Simulation summary

We ran r²SCAN+rVV10 on MgWO4 (magnesium tungsten oxide) (space group C2/c) (remark: without LO-TO splitting) and found that its top optical phonon is 949 cm-1. When MgWO4 (wolframite, P2/c) is measured, the highest zone-centre phonon is 916.8 cm⁻¹ (highest Raman-active mode (Ag); infrared modes not listed, Raman spectroscopy).

When BiS6Sb3 (space group Cm) (at 0.5 gigapascals) is calculated with PET-OMAD-S+D3(BJ) (machine-learned potential) (remark: without LO-TO splitting), the top optical phonon is 295 cm-1.

When Pb3S4Sn (space group Amm2) (+1.6% equibiaxial strain in (001)) is calculated with r²SCAN+rVV10 (remark: without LO-TO splitting), the top optical phonon is 267 cm-1.

When CdP2 (cadmium diphosphide) (space group I4_122) is calculated with DFT (r2SCAN) (remark: without LO-TO splitting), the top optical phonon is 446 cm-1. Measurements on CdP2 (P43212) find a highest zone-centre phonon of 465.7 cm⁻¹ (single crystal, infrared reflectance).

We ran MACE-MPA-0 (machine-learned potential) on Pt3Cd (space group Pm-3m) (remark: without LO-TO splitting) and found that its top optical phonon is 172 cm-1.

We ran DFT (r2SCAN) on CuGaMgPd (space group F-43m) (remark: without LO-TO splitting) and found that its top optical phonon is 285 cm-1.

We ran HSE06+D3(BJ) on Ag2TeCl6 (space group R-3) (remark: without LO-TO splitting) and found that its top optical phonon is 293 cm-1.

When KNaScTe4Y (space group P2/m) is calculated with DFT (PBEsol) (remark: without LO-TO splitting), the top optical phonon is 216 cm-1.

When Nb3Pt2Ta3 (space group R32) is calculated with DFT (PBEsol) (remark: without LO-TO splitting), the top optical phonon is 264 cm-1.

When O8V2W (space group Cm) is calculated with DFT (r2SCAN) (remark: without LO-TO splitting), the top optical phonon is 1019 cm-1.

When As4In6PSb (space group Pmm2) is calculated with PET-OMAD-S (machine-learned potential) (remark: without LO-TO splitting), the top optical phonon is 296 cm-1.

We ran GFN1-xTB (tight binding) on Ga4P3Sb (space group Amm2) (remark: without LO-TO splitting) and found that its top optical phonon is 310 cm-1.

When Rh3Sb (space group Pm-3m) (-2.4% equibiaxial strain in (001)) is calculated with PBEsol+SOC (remark: without LO-TO splitting), the top optical phonon is 254 cm-1.

When AsCs2F5O (space group I4mm) is calculated with r²SCAN+D3(BJ)-ATM (remark: without LO-TO splitting), the top optical phonon is 872 cm-1.

We ran PET-OMat-S (machine-learned potential) on AsAuGe (space group P3m1) (remark: doubtful: it relaxed to a cell whose proportions differ from the given one's by over 8%; without LO-TO splitting) and found that its top optical phonon is 146 cm-1.

We ran PET-OMat-S (machine-learned potential) on In3GaNAs3 (space group Amm2) (remark: without LO-TO splitting) and found that its top optical phonon is 417 cm-1.

When HfS2 (hafnium disulphide) (space group Pca2_1) is calculated with DFT (PBEsol) (remark: without LO-TO splitting), the top optical phonon is 380 cm-1. As measured, HfS2 (P-3m1) has a highest zone-centre phonon of 336 cm⁻¹ (single crystal, Raman scattering).

We ran DFT (r2SCAN) on O4Ra3S2Sr3 (space group P-1) (remark: without LO-TO splitting) and found that its top optical phonon is 369 cm-1.

When Au2CuSbSe4 (space group I-42m) is calculated with MACE-MPA-0 (machine-learned potential) (remark: without LO-TO splitting), the top optical phonon is 158 cm-1.

When 3R-tantalum diselenide (shear strain of +4.5% between the [1-100] and [11-20] directions) is calculated with r²SCAN+D3(BJ) (remark: without LO-TO splitting), the top optical phonon is 255 cm-1.

When COTi2 (space group R3m) is calculated with hybrid DFT (HSE06) (remark: without LO-TO splitting), the top optical phonon is 723 cm-1.

When Fe2Ge2La (space group I4/mmm) is calculated with HSEsol (remark: without LO-TO splitting), the top optical phonon is 348 cm-1.

When CdPb3Te4 (space group Pmmm) (+1% equibiaxial strain in (001)) is calculated with DFT (r2SCAN) (remark: without LO-TO splitting), the top optical phonon is 115 cm-1.

We ran SevenNet-l3i5 (machine-learned potential) on Ca6GeO2Si (space group Imm2) (at 2 gigapascals) (remark: without LO-TO splitting) and found that its top optical phonon is 332 cm-1.